Simulation summary

At the PBEsol level, a (001) slab of Au in I4/mmm (8.6 Å thick film) shows a film thickness (nucleus to nucleus) of 7.043 Å.

At the PBE level, a boron-on-aluminum substitution (B_Al) in γ-TiAl in P4/mmm (25% B-doped) shows an average DOS within approximately ±0.4 eV of the Fermi level of 0.800 states/eV per atom.

At the r2SCAN level, a neutral gallium self-interstitial (Ga_i) in InGa4N5 in I-4 (30 atoms/cell) shows a net spin magnetization integrated over the cell of 1 μB and a largest atomic spin magnetic moment of 0.136 μB.

According to PBE, a neutral magnesium-on-zinc antisite defect (Mg_Zn) (site 1 of 3) in MgZn3O4 in R3m (32 atoms/cell) has an average nearest-neighbor outward relaxation at the defect site of -0.018 Å and a maximum host-atom displacement of 0.034 Å.

At the PBEsol level, a (11-20) slab of AuCd in R-3m (10.5 Å thick film) shows an average DOS within approximately ±0.2 eV of the Fermi level of 0.409 states/eV per atom.

According to PBE, a neutral oxygen vacancy (V_O) (site 7 of 8) in MgCdZn2O4 in P3m1 (48 atoms/cell) has an average nearest-neighbor outward relaxation at the defect site of -0.186 Å and a maximum host-atom displacement of 0.332 Å.

According to PBEsol, a (110) slab of vacancy-ordered double perovskite Cs2SnCl6 (11.0 Å thick film) has a calculated E_gap of 2.67 eV. As measured, bulk Cs2SnCl6 (cubic vacancy-ordered perovskite, Fm-3m) has an optical gap of 4.4 eV (powder, optical absorption).

According to PBEsol, the (010) surface of HfZrMo2C4 in C2/m (6.3 Å film) has an average distance from each atom to its closest neighbor of 2.082 Å, a film thickness (nucleus to nucleus) of 4.731 Å and a min. internuclear distance of 1.993 Å.

According to PBE+D4, a 2D sheet of Bi2TeSe2 in C2/m (1 layer thick) has an electron effective mass of 0.11 m_0.

According to PBEsol, a (100) slab of Co6Pd in C2/m (11.7 Å thick film) has a total magnetic moment per atom of 1.51 μB/atom.

At the PBEsol level, an iodine-on-selenium substitution (I_Se) (site 2 of 2) in PtPdSe4 in P21/c (1/16 substitution) (remark: doubtful) shows a net spin magnetization integrated over the cell of 0.000 μB and a largest atomic spin magnetic moment of 0.000 μB.

According to PET-MAD-S 1.6+D3(BJ) (machine-learned potential), Na2TiMoO6 in R3 has an arithmetic mean of the Voigt and Reuss shear moduli of 25.79 GPa, a modulus of elasticity (Hill average) of 71.94 GPa, a second-order elastic constant C11 of 213.4 GPa, a second-order elastic constant C12 of 91.23 GPa, a second-order elastic constant C13 of 58.75 GPa and a second-order elastic constant C33 of 187.2 GPa.

At the HSE06 level, Ba3EuO4 in Pm-3m shows a total magnetic moment per atom of 0.88 μB/atom.

According to PBE, Heusler LaCu2In has an average DOS within approximately ±0.4 eV of the Fermi level of 0.389 states/eV per atom.

According to PBEsol, HfPdSi in Pnma has a formation energy of -1.02 eV atom⁻¹.

According to PBE, the (10-10) surface of LaNiZn in P-62m (12.6 Å film) has a calculated E_gap of 0.00 eV.